{"compound": "orthorhombic SnGe5", "space_group": "Imm2", "system": "+4.5% biaxial strain in the (010) plane", "method": "GFN1-xTB (tight binding)", "remark": "without LO-TO splitting", "highest Γ-point phonon frequency [cm-1]": 225}
{"compound": "tetragonal In2AuTi", "space_group": "P4/mmm", "system": "-3.6% uniaxial strain along [001]", "method": "rev-vdW-DF2", "remark": "without LO-TO splitting", "highest Γ-point phonon frequency [cm-1]": 221}
{"compound": "chalcopyrite AgGaSe2", "space_group": "I-42d", "method": "PET-OMAD-S+D3(BJ) (machine-learned potential)", "remark": "without LO-TO splitting", "highest Γ-point phonon frequency [cm-1]": 248, "experiment": "highest zone-centre phonon = 252.1 cm⁻¹ (polarised infrared spectroscopy)"}
{"compound": "orthorhombic SiH3I", "space_group": "Pmn21", "method": "HSE06+D3", "remark": "without LO-TO splitting", "highest Γ-point phonon frequency [cm-1]": 2264}
{"compound": "trigonal Cu3PdHg2", "space_group": "P-3m1", "method": "PET-OMat-S (machine-learned potential)", "remark": "without LO-TO splitting", "highest Γ-point phonon frequency [cm-1]": 165}
{"compound": "La2ScGe2", "space_group": "Immm", "method": "DFT-PBEsol", "remark": "without LO-TO splitting", "highest Γ-point phonon frequency [cm-1]": 242}
{"compound": "MgCd7SSe7", "space_group": "P3m1", "system": "-1% biaxial strain in the (0001) plane", "method": "DFT-r2SCAN", "remark": "without LO-TO splitting", "highest Γ-point phonon frequency [cm-1]": 310}
{"compound": "Sr2CdH6", "space_group": "Fm-3m", "method": "DFT (LDA)", "remark": "without LO-TO splitting", "highest Γ-point phonon frequency [cm-1]": 1266}
{"compound": "tetragonal HgTi", "space_group": "P4/nmm", "method": "HISS", "remark": "without LO-TO splitting", "highest Γ-point phonon frequency [cm-1]": 302}
{"compound": "BaScSiF", "space_group": "P4/nmm", "system": "-0.75% biaxial strain in the (100) plane", "method": "DFT-HSE06", "remark": "without LO-TO splitting", "highest Γ-point phonon frequency [cm-1]": 322}
{"compound": "trigonal HgGeS", "space_group": "P3m1", "system": "-2.4% biaxial strain in the (0001) plane", "method": "DFT (LDA)", "remark": "without LO-TO splitting", "highest Γ-point phonon frequency [cm-1]": 382}
{"compound": "rhombohedral Sn2HfS6", "space_group": "R-3", "method": "optB88-vdW", "remark": "without LO-TO splitting", "highest Γ-point phonon frequency [cm-1]": 318}
{"compound": "monoclinic HgSb2Se2Cl2", "space_group": "C2/m", "system": "+2.4% biaxial strain in the (001) plane", "method": "DFT-r2SCAN", "remark": "without LO-TO splitting", "highest Γ-point phonon frequency [cm-1]": 215}
{"compound": "tetragonal In5RuLa", "space_group": "P4/mmm", "method": "DFT-PBEsol", "remark": "without LO-TO splitting", "highest Γ-point phonon frequency [cm-1]": 195}
{"compound": "tetragonal ordered AlP0.8Sb0.2", "space_group": "I-4", "method": "PET-OMAD-S (machine-learned potential)", "remark": "without LO-TO splitting", "highest Γ-point phonon frequency [cm-1]": 422}
{"compound": "monoclinic Ba6Se3TeS2", "space_group": "C2/m", "system": "-3% biaxial strain in the (001) plane", "method": "DFT-PBEsol", "remark": "without LO-TO splitting", "highest Γ-point phonon frequency [cm-1]": 191}
{"compound": "tetragonal VCu2MgTe4", "space_group": "I-42m", "system": "on the lattice of MgCu2SnTe4", "method": "DFT-PBEsol", "remark": "without LO-TO splitting", "highest Γ-point phonon frequency [cm-1]": 263}
{"compound": "Ge8SSe6Te", "space_group": "Cmmm", "method": "DFT-PBEsol", "remark": "without LO-TO splitting", "highest Γ-point phonon frequency [cm-1]": 183}
{"compound": "monoclinic ordered Sr0.5Ca0.5O2", "space_group": "C2", "system": "+3% biaxial strain in the (001) plane, other dimensions held", "method": "DFT-PBEsol", "remark": "without LO-TO splitting", "highest Γ-point phonon frequency [cm-1]": 856}
{"compound": "Li2GeMoN4", "space_group": "I-4", "method": "DFT-PBEsol", "remark": "without LO-TO splitting", "highest Γ-point phonon frequency [cm-1]": 912}
{"compound": "hexagonal CsBr", "space_group": "P63/mmc", "system": "on the lattice of CsI", "method": "DFT-r2SCAN", "remark": "without LO-TO splitting", "highest Γ-point phonon frequency [cm-1]": 66, "experiment": "unstrained CsBr (Pm-3m): highest zone-centre phonon = 76.39 cm⁻¹ (measured phonon dispersion)"}
{"compound": "orthorhombic ordered In0.8Al0.2N", "space_group": "Imm2", "system": "+2.4% uniaxial strain along [010], other dimensions held", "method": "DFT-PBEsol", "remark": "without LO-TO splitting", "highest Γ-point phonon frequency [cm-1]": 636}
{"compound": "orthorhombic InBPSb", "space_group": "Pmm2", "method": "DFT-PBEsol", "remark": "without LO-TO splitting", "highest Γ-point phonon frequency [cm-1]": 777}
{"compound": "pyrochlore V2Lu2O7", "system": "at 12 GPa", "method": "DFT-r2SCAN", "remark": "without LO-TO splitting", "highest Γ-point phonon frequency [cm-1]": 778}